Simulation summary

Mn4FeNi3 in Fmm2 by MEAM (force field) → bulk modulus 156 GPa
IBrCl2 in P-1, pressurized to 2 GPa by rVV10 → volume 28.4 Å³/atom
Ag3Sb in Pmmn by DFT (r2SCAN) → formation energy 0.04 eV/atom; vs experiment: formation enthalpy = 0.841 kJ/mol (extrapolated from 350–500 K, at 298 K, by a solid-state galvanic cell)
CaTiPt2Al in I-4m2 by DFT (PBEsol) → density of states within about 0.2 eV of the Fermi level 0.885 states/eV per atom, shear modulus (Hill average) 31.88 GPa, Young's modulus (Hill average) 87.78 GPa, elastic constant C11 133.9 GPa, elastic constant C12 104.1 GPa, elastic constant C13 103.4 GPa
ZrIrZnIn in F-43m, ε = +2% along [110], all other strain components zero by hybrid DFT (HSE06) → energy relative to the unstrained cell 5.065 meV/atom, uniaxial stress, positive in tension 4.510 GPa
Ta2W3Ni in R-3m by DFT (PBEsol) → formation energy 0.05 eV/atom
SrGeSn2O6 in Imm2 by hybrid DFT (HSE06) → calculated band gap 2.02 eV
In5PAs3Sb in Imm2 by DFT (r2SCAN) → formation energy -0.33 eV/atom
Nb7Cu in P4/mmm, lattice fixed to that of Nb7Au by DFT (PBEsol) → lowest optical phonon at the zone centre (negative if imaginary) 85.66 cm⁻¹
Ca2PtO4 in Imma by r²SCAN+rVV10 → formation energy -2.15 eV/atom
CoBi2O6 in P-31m, +1.6% uniaxial strain along [0001] by DFT (r2SCAN) (remark: without LO-TO splitting) → highest zone-center phonon frequency 510 cm-1
zinc-blende HgTe, +1% [111] uniaxial strain by DFT (PBEsol) (remark: without LO-TO splitting) → highest zone-center phonon frequency 108 cm-1; vs experiment: HgTe (zinc blende, F-43m): highest zone-centre phonon = 116 cm⁻¹ (film, 1.5 K, resonant Raman scattering)
PtAg2Cu3 in P2/m, lattice fixed to that of NiAg2Cu3 by SevenNet-l3i5 (machine-learned potential) → lowest optical phonon at the zone centre (negative if imaginary) 61.85 cm⁻¹
Ge5Sn in Imm2 by DFT (r2SCAN) → density 5.393 g/cm³, mean distance to the nearest neighbour 2.486 Å, lattice constant a 4.117 Å, lattice constant b 12.36 Å, lattice constant c 5.835 Å, mean distance from the Sn site to its 4 nearest neighbours 2.628 Å
Ga2Al3N5 in R3m by DFT (PBEsol) → birefringence (extraordinary less ordinary index) -0.004
Sc3NiCu2 in Cmmm, pressurized to 2 GPa by CHGNet 0.3.0 (machine-learned potential) → lowest optical phonon at the zone centre (negative if imaginary) -25.57 cm⁻¹